Simulation summary

crystal; space group; case; theory; V/N [Å^3/atom]; expt.
orthorhombic Co7Pd; Imm2, orthorhombic; -; PBEsol; 11; -
W5Nb; P4/mmm; -; PET-MAD-S 1.6 (machine-learned potential); 16; -
rhombohedral CsLuCl2Br2; R3m, rhombohedral; -; PBEsol; 32; -
Al4ZrGeS10; Amm2; +1% biaxial strain in the (100) plane; PBEsol; 21; -
hexagonal YCo5; P6/mmm, hexagonal; ε_[11-20] = +0.5%, uniaxial; PBEsol; 13; unstrained YCo5 (P6/mmm): volume 13.88 Å³/atom (diffraction)
tetragonal LiCd2GaSe4; I-4, tetragonal; -; MACE-MPA-0 (machine-learned potential); 27; -
orthorhombic PbSe2; Pbcn, orthorhombic; -; PBEsol; 30; -
trigonal FrCsNaSb; P-3m1, trigonal; -; B1WC; 45; -
triclinic Mg4Sn3GeP8; P1, triclinic; -; PET-MAD-S 1.6 (machine-learned potential); 24; -
tetragonal OI2; I4_1/amd, tetragonal; P = 0.5 GPa; r²SCAN+D3(BJ); 27; -
orthorhombic PtSn4; Ccce, orthorhombic; ε_[100] = +0.5%, uniaxial; HSE06; 24; unstrained PtSn4 (Ccce): volume 23.39 Å³/atom (diffraction)
C15H10O2; P-1; at 1 GPa; PET-OMat-S+D3(BJ) (machine-learned potential); 9; C15H10O2 (P-1) at ambient pressure: volume 9.78 Å³/atom (296 K, diffraction)